1. ordered Cd₀.₆Hg₀.₄S [R3m], neutral S on the Hg site (site 2 of 2), 30-site supercell: DFT-PBEsol calculated largest energy gap near the Fermi level 0.510 eV, calculated E_LUMO − E_HOMO 0.510 eV
2. ScInAl₂S₆ [R3], Hg-on-Al substitution (site 2 of 2), 12.5% Hg substitution: DFT-HSE06 calculated largest energy gap near the Fermi level 2.259 eV, net spin magnetization integrated over the cell 1 μB, highest spin moment of any atom 0.092 μB
3. silica [C2], neutral O vacancy (site 3 of 5), 24-site supercell: PBE+D3 calculated largest energy gap near the Fermi level 4.747 eV, calculated E_LUMO − E_HOMO 4.747 eV [measured: undoped SiO2 (quartz, P3121): band gap = 9.0 eV (approximate)]
4. Ba₄Ti₂PtO₁₀ [Cmce]: revPBE calculated largest energy gap near the Fermi level 2.075 eV, calculated E_LUMO − E_HOMO 2.075 eV
5. 3R-WS2 [R3m], Sb substituting for S (site 1 of 2), 12.5% Sb: DFT (LDA) calculated largest energy gap near the Fermi level 0.650 eV, calculated E_LUMO − E_HOMO 0.000 eV [measured: undoped WS2 (3R, R3m): optical gap = 2.07 eV]
6. cadmium chloride, neutral Cd vacancy in a sheet, 36-site supercell: HSEsol calculated largest energy gap near the Fermi level 4.823 eV, calculated E_LUMO − E_HOMO 0.229 eV, net spin magnetization integrated over the cell 2 μB, highest spin moment of any atom 0.214 μB
7. ordered CaW₀.₅Mo₀.₅O₄ [C2], Zn-on-Ca substitution (site 1 of 2), 1 out of 4: HSE06@PBE calculated largest energy gap near the Fermi level 4.883 eV, calculated E_LUMO − E_HOMO 4.883 eV
8. cubic potassium fluorosilicate [Fm-3m], neutral K vacancy, 36-site supercell: PBE+D3 calculated largest energy gap near the Fermi level 7.816 eV, calculated E_LUMO − E_HOMO 0.000 eV [measured: undoped K2SiF6 (Fm-3m): optical gap = 9.6 eV (powder, 7.3 K, exciton peak in synchrotron VUV luminescence excitation spectrum)]
9. GeSb₂Se₄, neutral Ge on the Se site (site 4 of 4) in a sheet, 28-site supercell: rev-vdW-DF2 calculated largest energy gap near the Fermi level 0.297 eV, calculated E_LUMO − E_HOMO 0.000 eV
10. Sr₂NiTeO₆ [I4/m]: DFT-r2SCAN (remark: not the ground state) calculated largest energy gap near the Fermi level 1.797 eV, calculated E_LUMO − E_HOMO 1.797 eV [measured: Sr2NiTeO6 (C2/m): optical gap = 3.97 eV (at room temperature, by diffuse reflectance, on a powder)]
11. MgZnSe2 [R3m], Al substituting for Zn, 1 in 7: PBE+D3(BJ) calculated largest energy gap near the Fermi level 1.617 eV, calculated E_LUMO − E_HOMO 0.000 eV
12. InGa₂P₃ [I-4m2], Si-on-P substitution (next to 2 Ga and 2 In), 6.67% Si substitution: DFT-PBEsol calculated largest energy gap near the Fermi level 1.002 eV, calculated E_LUMO − E_HOMO 0.000 eV